LaAsS3 [Pna2_1]; r2SCANh, of the electrons alone, at long wavelengths; birefringence 0.081; refractive index 2.720
Pb2FeNbO6 [R3]; PBEsol+U, of the electrons alone, at long wavelengths; birefringence 0.097; refractive index 2.789
InTaNF3 [Cmc2_1]; HSE06, of the electrons alone, at long wavelengths; birefringence 0.842; refractive index 1.925
LiAl3O4(OH)2 [R3m]; r2SCAN, of the electrons alone, at long wavelengths; birefringence 0.049; refractive index 1.699
Sr2Nb2O7 [Cmc21]; r2SCAN, of the electrons alone, at long wavelengths; birefringence 0.129; refractive index 2.087; vs experimental value: refractive index 2.17 (at 589 nm, greatest principal value)
Be19CrO20 [P-4m2]; PBEsol+U, on the structure from r2SCAN+U, of the electrons alone, at long wavelengths; birefringence 0.064; refractive index 1.852
Ac2MgO4 [I4/mmm]; r2SCAN, of the electrons alone, at long wavelengths; birefringence 0.046; refractive index 2.065
HgZnSi2As3P [P1]; r2SCANh, of the electrons alone, at long wavelengths; birefringence 0.036; refractive index 3.358
KInW2O8 [P-3m1]; r2SCAN, of the electrons alone, at long wavelengths; birefringence 0.035; refractive index 1.679
Hf2TiSiO8 [I-4]; r2SCAN, of the electrons alone, at long wavelengths; birefringence 0.115; refractive index 2.172
molybdenum(IV) telluride (MoTe2) [P6_3/mmc]; HSE06+D3, of the electrons alone, at long wavelengths; birefringence 0.904; refractive index 4.053; vs experimental value: size of the birefringence 1.54 (roughly, negative, for light of 1,550 nm, by spectroscopic ellipsometry, on exfoliated multilayer flakes), refractive index 4.84 (2H, at 1550 nm, in the basal plane, spectroscopic ellipsometry)
gadolinium ferrite (GdFeO3) [R3c]; HSE06, on the structure from r2SCAN+U, of the electrons alone, at long wavelengths; birefringence 0.082; refractive index 2.254